First-principles data

CoAl2TeO8 (space group Cmmm) by LAK (remark: doubtful: it includes the strain energy of another functional's geometry) => E_form -2.10 eV per atom
AlZn2V5 (space group I4/mmm) by PBEsol => average DOS within approximately ±0.2 eV of the Fermi level 0.921 states/eV per atom
VPbS3 (space group Cmc2_1) by HSE06 => magnetic moment 0.20 Bohr magnetons per atom
Sr2Co2CP2 (space group C2/m) by r2SCAN => E_form -0.64 eV per atom
C5H12Cl2N4OZn (space group P-1), at 1.5 GPa by DD-PBE0 => calculated Eg 7.40 eV
PtCoBr6 (space group C2/m), ferromagnetic (001) planes stacked antiferromagnetically by r2SCAN (remark: doubtful: it includes the strain energy of another functional's geometry) => E − E(FM start) -1.82 meV per Co atom
C10H22MnN4O16P4 (space group P-1) by HSEsol => calculated Eg 4.67 eV
C8H22N2O20 (space group P-1), at 4.5 GPa by r2SCAN+D3(BJ) (remark: doubtful) => orientationally averaged effective hole mass (harmonic average) 2.338 mₑ
ordered In0.625Ga0.375S (space group Pm) by HSE06 => calculated Eg 1.89 eV
Pd2In3 (space group P-3m1), -1% biaxial strain in the (10-10) plane by PBEsol (remark: doubtful) => strain-induced change in total energy 2.380 meV/atom
Al4Co2Fe (space group I4/mmm) by r2SCAN-L => average DOS within approximately ±0.2 eV of the Fermi level 0.335 states/eV per atom, maximum local spin moment 0.691 Bohr magnetons
L10 PtNi (space group P4/mmm) by r2SCAN => unit-cell parameter a 2.706 angstrom, lattice parameter c 3.582 angstrom, mass per unit volume 16.06 g/cm^3, mean nearest-neighbour distance 2.621 angstrom, shortest center-to-vertex distance in the Ni coordination polyhedron 2.621 angstrom, maximum distance from Ni to its first-shell neighbors 2.706 angstrom
Ag3HfF7 (space group R3m) by revTPSS => average volume per atom 14.0 Å^3/atom
Al4NiCoW2 (space group P4/mmm) by r2SCAN => E_form -0.27 eV per atom
Al2Mn (space group P4/mmm), fixed MnGa2 cell by PBEsol+DMFT => largest long-lived d-shell local moment in the paramagnetic state 1.269 Bohr magnetons, largest equal-time local magnetic moment of any d shell 2.260 Bohr magnetons, quasiparticle mass enhancement 1/Z 2.755
Sn2Pt2Y (space group I4/mmm) by PBEsol => average volume per atom 21.9 Å^3/atom
BiAgOSe (space group P4/nmm) by PBEsol => orientationally averaged effective hole mass (harmonic average) 0.362 mₑ
OsCsBr6 (space group R-3m), at 4 GPa by LDA (remark: doubtful: a missing or small moment may come from starting with too little spin, or none) => maximum local spin moment 0.501 Bohr magnetons
IrFe5 (space group Amm2), +0.75% [100]/[001] shear strain by HSE06 (remark: doubtful) => magnetic moment 2.48 Bohr magnetons per atom
TiV2NbO8 (space group P2/m) by HSE06 => calculated Eg 0.00 eV
ZnNa2SiSe4 (space group I-42m), fixed Na2CdSiSe4 cell by PBEsol => strong-absorption onset (α = 10 μm⁻¹) 2.592 eV, reflectance R at λ = 589 nm 21.41 %, index of refraction at 589 nm 2.696, optical extinction coefficient at a wavelength of 589 nm 0.250, index of refraction at 193 nm 2.024, optical extinction coefficient at a wavelength of 193 nm 1.549
CdSiSbAs (space group I2_12_12_1) by PBEsol => lowest zone-centre optic mode frequency (negative when imaginary) 34.78 cm⁻¹
BiAs7Te12 (space group Pm) by HSE06+D3(BJ) => orientationally averaged effective hole mass (harmonic average) 0.234 mₑ
PtAg2I3Br (space group Amm2) by LDA => average volume per atom 28.2 Å^3/atom
Ni2La3 (space group I4/mmm) by PBEsol => E_form -0.14 eV per atom
Ni3Cu3V2 (space group Pmmm) by PBEsol+DMFT => largest long-lived d-shell local moment in the paramagnetic state 2.088 Bohr magnetons, largest equal-time local magnetic moment of any d shell 2.654 Bohr magnetons
InIr2U2 (space group P4/mbm) by LDA (remark: doubtful: it includes the strain energy of another functional's geometry) => E_form -0.32 eV per atom
CoFeMn3Ge3 (space group P6_322) by r2SCAN => average DOS within approximately ±0.4 eV of the Fermi level 0.536 states/eV per atom, spin polarization around the Fermi energy -42.38 %, maximum local spin moment 3.381 Bohr magnetons
InGa3Al3As7 (space group R3m), -2.25% biaxial strain in the (0001) plane, other dimensions held by HSE06 => calculated smallest valence-to-conduction band gap at the same k-point 1.382 eV, orientationally averaged effective hole mass (harmonic average) 0.269 mₑ, strain-induced change in total energy 13.92 meV/atom, average of the two in-plane principal stresses (tension taken as positive) -4.395 GPa
Pt2GeSi2 (space group P6_3/mmc) by MACE-MPA-0 (machine-learned potential) => C44 48.96 GPa, Voigt-Reuss-Hill Poisson ratio ν_VRH 0.379, longitudinal wave velocity of the polycrystalline aggregate 4.523 km/s, transverse sound velocity vt of the polycrystalline aggregate 1.995 km/s, Debye temperature ΘD from the average sound velocity 262.2 K
C30H12O4 (space group P-1), at 8 GPa by DSH => calculated smallest valence-to-conduction band gap at the same k-point 1.993 eV; vs measured: C30H12O4 (P-1): optical gap 2.2 eV (film, UV-vis absorption onset)
AgPdTi2 (space group Fm-3m) by PBEsol => magnetic moment 0.09 Bohr magnetons per atom